compound & space group & case & measured & functional & remark & result \\
\hline
TaFe(110) & Pm-3m, #221 & thickness t = 10.7 Å & - & hybrid DFT (HSE06) & - & net spin moment 0.52 μB/atom \\
Hf3TaNb3C7 & Cm, #8 & neutral Hf vacancy (V_Hf) (site 3 of 3), 42-atom simulation cell & - & DFT (PBEsol) & - & average DOS within approximately ±0.4 eV of the Fermi level 0.267 states/eV per atom \\
Ir5CuAl4(110) & P4/mmm, #123 & thickness t = 4.2 Å & - & DFT-LDA & - & computed bandgap 0.00 eV \\
Z-phase NbCrN & - & - & volume = 11.36 Å³/atom (diffraction) & r2SCAN+rVV10 & - & atomic volume 11.0 Å³ per atom \\
V2W5C2N5 & P3m1, #156 & - & - & DFT (r2SCAN) & - & lattice constant a 2.851 Å; unit-cell parameter c 19.53 Å \\
Ca3TaNb3N8 & R-3m, #166 & neutral Ta-on-Nb antisite (Ta_Nb), 30-atom simulation cell, with respect to the elemental phases & - & DFT (PBEsol) & - & ΔE_f -0.35 eV \\
AlTaSe3S & C2/m, #12 & - & - & r2SCAN+D3(BJ) & - & mass per unit volume 5.878 g/cm3; average nearest-neighbor distance ⟨d_NN⟩ 2.485 Å; lattice constant a 12.48 Å; cell length b 7.006 Å; unit-cell parameter c 7.440 Å; conventional unit cell angle β 124.1 ° \\
Sc5CN4 & I4/m & - & - & DFT (PBEsol) & - & average DOS within approximately ±0.4 eV of the Fermi level 0.291 states/eV per atom \\
NbCuAl(100) & I4mm, #107 & thickness t = 7.2 Å & - & hybrid DFT (HSE06) & doubtful: it includes the strain energy of another functional's geometry & surface energy γ 2.35 J/m^2 \\
Ba2MgBiO6 & Fm-3m, #225 & neutral Ba vacancy (V_Ba), 30-atom simulation cell & - & DFT (r2SCAN) & - & mean radial displacement of the defect's first coordination shell (positive outward) 0.074 Å; largest displacement of a host atom 0.112 Å \\
Ti2Sn3Se10 & P-1, #2 & - & - & MS-PBEl & - & average DOS within approximately ±0.4 eV of the Fermi level 0.350 states/eV per atom \\
Fe3Pt4PdNi4 & Pm, #6 & neutral Pd-on-Fe antisite (Pd_Fe) (next to 6 Ni, 2 Pd and 4 Pt), 24-atom simulation cell & - & WC & - & average DOS within approximately ±0.4 eV of the Fermi level 0.900 states/eV per atom; degree of spin polarisation around E_F -42.72 %; net μ_spin per cell 24.3 μB; maximum site-projected spin moment 3.139 μB \\